Q: What does DFT-PBEsol give for Mg<sub>6</sub>O<sub>5</sub>Se (C2/m)?
A: The compression modulus is 123 GPa.

Task: estimate the TASK result for Pb<sub>2</sub>HgS<sub>2</sub>Te (Cm).
Answer: CBM effective mass 0.26 m0

Task: estimate the MN15-L result for CoNi<sub>4</sub>Al<sub>5</sub> (P3m1) ((0001) in-plane biaxial strain of -3.6%).
Answer: density of states N(E) averaged over approximately E<sub>F</sub> ± 0.2 eV 0.609 states/eV per atom, spin polarization around the Fermi energy -43.27 % and largest on-site spin moment 1.808 μB

Q: What does B1WC give for NaZrPO<sub>5</sub> (C2/c)?
A: The calculated smallest valence-to-conduction band gap at the same k-point is 5.761 eV.

Task: estimate the DFT-PBEsol result for a sheet of SnInBiTe<sub>4</sub>.
Answer: E<sub>form</sub> -0.22 eV/atom

Task: estimate the MACE-MPA-0 (machine-learned potential) result for NaAuO<sub>2</sub> (Cmcm).
Answer: E<sub>form</sub> -0.88 eV/atom

Task: estimate the GLLB-SC result for Y<sub>4</sub>C<sub>3</sub> (I-43d) (pressure: 3 GPa).
Answer: calculated smallest valence-to-conduction band gap at the same k-point 1.299 eV

Q: What does LAK give for Ba<sub>2</sub>CuFeO<sub>3</sub>S (P4/nmm) ((100) in-plane biaxial strain of -3.6%)?
A: The magnetization M is 0.62 Bohr magnetons per atom.

Task: estimate the PET-OMAD-S (machine-learned potential) result for RbNiO<sub>6</sub>I (P312) (same cell size and shape as KNiO<sub>6</sub>I).
Answer: elastic stiffness constant C<sub>44</sub> 24.28 GPa, Hill-averaged Poisson ratio 0.300, polycrystalline longitudinal sound velocity 5.083 km/s, transverse acoustic velocity v<sub>T</sub> in polycrystalline form 2.717 km/s and θ<sub>D</sub> from elastic constants 369.1 K

Q: What does DFT-r2SCAN give for Ca2Fe2Pb2C (C2/m) (-4.5% biaxial strain in the (001) plane)?
A: The cell volume per atom is 19.4 A^3/atom.

Q: What does RPA@r2SCAN give for CaH<sub>2</sub> (Fm-3m)?
A: The E<sub>form</sub> is -0.62 eV/atom.
When CaH2 (Pnma) is measured, the formation enthalpy is -192.5 kJ/mol, or -0.66492 eV/atom (combustion or solution calorimetry).

Q: What does HISS give for C<sub>3</sub>H<sub>5</sub>N<sub>9</sub> (P-1) ((001) in-plane biaxial strain of -2%)?
A: The calculated VBM–CBM gap is 5.20 eV.

Q: What does AM05+U give for LiZnBN2 (I-4m2) (remark: without LO-TO splitting)?
A: The highest phonon wavenumber at q = 0 (without LO–TO splitting) is 1713 cm^-1.

Q: What does rVV10 give for 3R-TaSe2 (R3m)?
A: The cell volume per atom is 22.9 A^3/atom.
Experimentally, TaSe2 (P63/mmc) has a volume of 21.75 Å³/atom (diffraction).

Q: What does DFT-PBEsol give for SrMnBi<sub>2</sub> (I-4m2) (pressure: 1.5 GPa)?
A: The relative volume change is -3.630 %.

Task: estimate the MS0 result for TaVGe (Imma) (-2.4% uniaxial strain along [100]).
Answer: density of states N(E) averaged over approximately E<sub>F</sub> ± 0.2 eV 0.625 states/eV per atom